Calculated properties

Experimentally, TiO2 (P42/mnm) has an ionisation energy of 8.2 eV ((110) face). DFT-PBEsol predicts that a (110) slab of TiO2-II (3.5 Å thin film) has an ionization potential of 7.67 eV. DFT (LDA) gives a freestanding sheet of ZrTi2Te6 (P-31m, No. 162) (1L nanosheet) (remark: doubtful: it includes the strain energy of another functional's geometry) a formation energy of -0.66 eV per atom. r²SCAN+rVV10 predicts that a Pt substitutional on Pd (Pt_Pd) (next to 2 Cu, 2 In and 8 Pd) in Pd6CuIn (P4/mmm, No. 123) (on 1 of 24 sublattice sites) has a substitution energy of -0.02 eV. DFT-r2SCAN predicts that SrCa2O3 (P-3m1) has a volume of 15.0 Å³ per atom. SevenNet-0 (machine-learned potential) predicts that a P substitutional on S (P_S) (site 2 of 2) in ZnIn2S2Se2 (P1, No. 1) (on 1 of 10 sublattice sites) has a substitution energy of 1.28 eV. DFT-PBEsol gives a (110) slab of Ba4MgIn (P4/mmm, No. 123) (9.0 Å thin film) a work function of 2.64 eV. BEEF-vdW gives SrMgAg2Zn2 (P-3m1, No. 164) a calculated band gap of 0.00 eV. DFT-r2SCAN predicts that neutral antisite As on the Ga sublattice (As_Ga) (site 5 of 6) in Ga6P2AsSb3 (P1, No. 1) (24-atom supercell) has a mean outward shift of the defect site's first shell of neighbours of 0.108 Å and a largest shift of a host atom of 0.192 Å. HSEsol predicts that V2AlC MAX phase (P63/mmc) has a density of states within about 0.4 eV of the Fermi level of 0.378 states/eV per atom. DFT-PBEsol predicts that an Al substitutional on Sn (Al_Sn) in Zr5Pb3Sn (P6_3/mcm, No. 193) (on 1 of 4 sublattice sites) has a density of states within about 0.4 eV of the Fermi level of 0.623 states/eV per atom. DFT-PBEsol gives the neutral Li interstitial (Li_i) in TaSi3C4 (Amm2, No. 38) (32-atom supercell) a density of states within about 0.4 eV of the Fermi level of 0.311 states/eV per atom. PET-MAD-S 1.6 (machine-learned potential) gives Li2RaGeTe3Se (Cm, No. 8) a volume of 32.4 Å³ per atom. DFT-r2SCAN predicts that Y2CuO4 (Cmce, No. 64) has a calculated band gap of 0.00 eV. DFT-r2SCAN gives neutral antisite Co on the Hf sublattice (Co_Hf) in HfFeCo4 (F-43m, No. 216) (24-atom supercell) a mean outward shift of the defect site's first shell of neighbours of -0.086 Å and a largest shift of a host atom of 0.233 Å. SG4 predicts that the (10-10) surface of Cu5In (P-62m) (4.0 Å film) has a density of states within about 0.2 eV of the Fermi level of 0.364 states/eV per atom. DFT (LDA) predicts that a Cl substitutional on F (Cl_F) in rutile-type NiF2 (on 1 of 16 sublattice sites) (remark: doubtful: it includes the strain energy of another functional's geometry) has a substitution energy of 2.15 eV. DFT (LDA) predicts that a neutral Ti vacancy (V_Ti) (site 2 of 3) in Ti3TaAl8 (Amm2, No. 38) (36-atom cell, chemical potentials of the pure elements) (remark: doubtful: it includes the strain energy of another functional's geometry) has a formation energy of 2.27 eV. DFT-PBEsol gives Zn2CdHgTeSe3 (Cm, No. 8) a formation energy of -0.45 eV per atom. RPA@r²SCAN gives Ti2Au2AlGa3 (Fmmm, No. 69) an energy of mixing from TiAuAl2 and TiAuGa2 in the P4/mmm structure of 12.24 meV/atom. r²SCAN+D3(BJ)-ATM predicts that a Sb substitutional on S (Sb_S) (5-fold site) in BaLaAgS3 (Cmcm, No. 63) (on 1 of 18 sublattice sites) has a calculated gap between filled and empty levels of 0.000 eV. DFT-r2SCAN predicts that a neutral Ti interstitial in TiPt4Se5Te5 (P3m1) (45-atom cell) has a density of states within about 0.4 eV of the Fermi level of 0.390 states/eV per atom, a spin polarisation near the Fermi level of 23.24 %, a net spin moment of the cell of 3.275 μB and a largest spin moment on one atom of 1.011 μB. DFT-r2SCAN gives a (10-10) slab of PdAu3Cu2In3 (P-62m, No. 189) (6.6 Å thin film) a work function of 4.70 eV. DFT-HSE06 predicts that a B substitutional on Si (B_Si) (next to 1 Ge, 2 Si and 1 Sn) in ordered Si0.5Ge0.375Sn0.125 (Cmm2, No. 35) (on 1 of 16 sublattice sites) (remark: doubtful: it includes the strain energy of another functional's geometry) has a substitution energy of 1.07 eV. LAK gives the (10-10) surface of Pb2Sn2S3Se (R-3m) (6.0 Å film) a work function of 4.27 eV.